{"compound": "Lu3ScGa2Al2O12", "space_group": "R3", "method": "r2SCAN", "mean electron mass [m_e]": 0.46}
{"compound": "monoclinic GeSiO4", "space_group": "P2_1, #4", "system": "neutral vacancy on the O sublattice (V_O) (site 3 of 4), supercell size: 24 atoms", "method": "HSE06@PBE", "calculated widest gap near the Fermi level [eV]": 5.443, "calculated gap between filled and empty levels [eV]": 5.443}
{"compound": "zinc-blende SiGe(110) slab", "system": "3.9 Å thick hydrogen-passivated film", "method": "PBE0@PBE", "electron affinity [eV]": 2.17}
{"compound": "SiO2", "space_group": "P21", "method": "PBE", "lattice constant a [Å]": 5.033, "lattice constant b [Å]": 8.415, "lattice constant c [Å]": 5.112, "density [g/cm³]": 2.117, "mean distance to the nearest neighbour [Å]": 1.631, "β of the conventional cell [°]": 119.5, "observed": "SiO2 (amorphous, fused quartz glass): density 2.2 g/cm³ (293 K)"}
{"compound": "TiTaSi2", "system": "(100)-oriented film, ca. 10 Å thick, in the ordered crystal's own setting", "method": "PBE+rVV10L", "calculated band gap [eV]": 0.00}
{"compound": "rock-salt KF(001) slab", "system": "slab thickness = 10.6 Å", "method": "SCAN", "calculated smallest direct gap [eV]": 6.048, "observed": "bulk KF (Fm-3m): band gap 10.9 eV"}
{"compound": "beta-SiC", "method": "LDA", "highest zone-centre vibration of the computed cell [cm⁻¹]": 834.2}
{"compound": "orthorhombic Sn4Cu", "space_group": "Ccce, #68", "method": "MACE-MPA-0 (machine-learned potential)", "remark": "without LO-TO splitting", "top optical phonon [cm-1]": 136}
{"compound": "orthorhombic AlPt2Ti2As", "space_group": "Pmn2_1, #31", "system": "neutral antisite Al on the Ti sublattice (Al_Ti) (next to 2 Al, 3 As, 6 Pt and 4 Ti), 24-atom host supercell, chemical potentials taken from the elemental phases", "method": "MACE-MPA-0 (machine-learned potential)", "defect formation energy [eV]": 1.62}
{"compound": "tetragonal TaSTe", "space_group": "I-4m2, #119", "system": "neutral vacancy on the Ta sublattice (V_Ta), 24-atom host supercell, chemical potentials taken from the elemental phases", "method": "AM05", "remark": "doubtful: it includes the strain energy of another functional's geometry", "defect formation energy [eV]": 2.46}
{"compound": "orthorhombic Ni4GeSi(100) slab", "space_group": "Pmn2_1, #31", "system": "slab thickness = 3.7 Å", "method": "LDA", "remark": "doubtful: it includes the strain energy of another functional's geometry", "surface energy [J/m2]": 2.32}
{"compound": "monoclinic IrNa2O3", "space_group": "C2/m, #12", "method": "MS2", "net moment [μB/atom]": 0.17}
{"compound": "orthorhombic NiPdGe2(010) slab", "space_group": "Pmc2_1, #26", "system": "slab thickness = 12.0 Å", "method": "optB88-vdW", "density of states within about 0.2 eV of the Fermi level [states/eV per atom]": 0.466}
{"compound": "cubic AuPd(110) slab", "space_group": "Pm-3m, #221", "system": "slab thickness = 6.8 Å", "method": "PBE", "remark": "doubtful", "density of states within about 0.2 eV of the Fermi level [states/eV per atom]": 0.821}
{"compound": "monoclinic CoRuSi2(001) slab", "space_group": "P2_1, #4", "system": "slab thickness = 4.6 Å", "method": "PBEsol", "net moment [μB/atom]": 0.03}
{"compound": "β-Si3N4", "space_group": "P63/m", "system": "(0001) surface, 7.3 Å film", "method": "rVV10", "electron affinity [eV]": 4.19, "observed": "Si3N4 (amorphous): electron affinity 2 eV"}
{"compound": "trigonal W3Ta2C2N3", "space_group": "P3m1, #156", "system": "H substitutional on N (H_N) (site 1 of 3), dopant: H, 11.1%", "method": "PBEsol", "lattice constant a [Å]": 2.911, "lattice constant c [Å]": 14.20, "mean distance from the doped site to its 6 nearest neighbours [Å]": 2.211, "change in volume per atom [%]": 0.020}
{"compound": "scheelite-type MoCaO4(001) slab", "space_group": "I4_1/a, #88", "system": "slab thickness = 11.3 Å", "method": "PBEsol", "mean distance to the nearest neighbour [Å]": 1.875, "distance between the film's outermost nuclei [Å]": 10.33, "shortest distance between two atoms [Å]": 1.751}
{"compound": "rock-salt ZnO", "method": "SCAN", "calculated band gap [eV]": 1.43, "observed": "ZnO (wurtzite, P63mc): band gap 3.37 eV (bulk)"}
{"compound": "ScInTa2O8", "space_group": "P2", "method": "r2SCAN", "mean electron mass [m_e]": 1.39}
{"compound": "hexagonal LiRbO", "space_group": "P6_3/mmc, #194", "system": "Pb substitutional on Li (Pb_Li), sublattice concentration 1/8", "method": "SCAN", "remark": "doubtful", "net spin moment of the cell [μB]": 1}
{"compound": "rock-salt LaAs", "space_group": "Fm-3m", "method": "r2SCAN", "remark": "doubtful", "density of states within about 0.4 eV of the Fermi level [states/eV per atom]": 0.075}
{"compound": "bronze-phase TiO2(100) slab", "system": "slab thickness = 11.6 Å", "method": "PBEsol", "remark": "doubtful: a label or description may not fit the structure that was computed", "electron affinity [eV]": 4.37, "observed": "TiO2 (phase not stated): electron affinity 4.1 eV (from conduction band minimum versus vacuum)"}
{"compound": "rhombohedral CdCl2", "space_group": "R-3m, #166", "system": "two-dimensional (2D) nanosheet, 2 monolayers", "method": "PBE+D3(BJ)", "electron affinity [eV]": 4.26}